Calculated properties

DFT-HSE06 run on Au4 Ca1 Pt2 in No. 139 finished: atomic volume = 18.6 Å^3/atom
DFT-PBEsol run on Ta3Sn in Pm-3n finished: atomic volume = 18.2 Å^3/atom; vs measured: volume 18.36 Å³/atom (diffraction)
DFT-r2SCAN run on Mo1 Ti2 Zr1 in No. 123 finished: atomic volume = 18.1 Å^3/atom
GFN1-xTB (tight binding) run on C1 Ge3 Si2 in No. 156 finished: atomic volume = 19.8 Å^3/atom